Within r2SCAN, ScCu₆Al₆ [Immm] is found to have an atomic volume of 13.8 Å³ per atom.
MgCoIn₅ [P4/mmm] was studied in r2SCAN, where its atomic volume equals 21.9 Å³ per atom.
Within r2SCAN, Fe₅CoPt₄ [Pmmm] is found to have an atomic volume of 13.5 Å³ per atom.
When MgAu3 (Cmcm) is measured, the volume is 16.92 Å³/atom (diffraction). MgAu₃ [I4/mmm] was studied in r2SCAN, where its atomic volume equals 17.3 Å³ per atom.
La₂CoIr₃Ge₄ [P4̄m2] was studied in r2SCAN, where its atomic volume equals 18.5 Å³ per atom.
Within r2SCAN+rVV10, AuSbS₂ [C2/c] is found to have an atomic volume of 25.0 Å³ per atom.
K₆CdF₁₂ [R3̄] was studied in r2SCAN, where its atomic volume equals 19.2 Å³ per atom.
AcHTe [P6̄m2] was studied in r2SCAN+rVV10, where its atomic volume equals 25.4 Å³ per atom.
Within r2SCAN, Sr₂Pd₆In [C2/m] is found to have an atomic volume of 20.2 Å³ per atom.
As measured, C3H8AgN5S3 (C2/c) has a volume of 12.08 Å³/atom (100 K, diffraction). C₃H₈AgN₅S₃ [C2/c] was studied in r2SCAN+rVV10, where its atomic volume equals 11.8 Å³ per atom.
Within r2SCAN, CaNi₄GeP₂ [P4/mmm] is found to have an atomic volume of 13.8 Å³ per atom.
Ti₈PdAg₃ [P4/mmm] was studied in r2SCAN, where its atomic volume equals 16.8 Å³ per atom.
La₂Pd₃AgAl₄ [P4̄m2] was studied in r2SCAN, where its atomic volume equals 20.1 Å³ per atom.
Within r2SCAN, Ac(CN₂)I [P2₁/m] is found to have an atomic volume of 20.2 Å³ per atom.
Ca₂PoI₂ [P3̄m1] was studied in r2SCAN+rVV10, where its atomic volume equals 38.1 Å³ per atom.
Sc₅MgPt₆ [Immm] was studied in r2SCAN, where its atomic volume equals 17.4 Å³ per atom.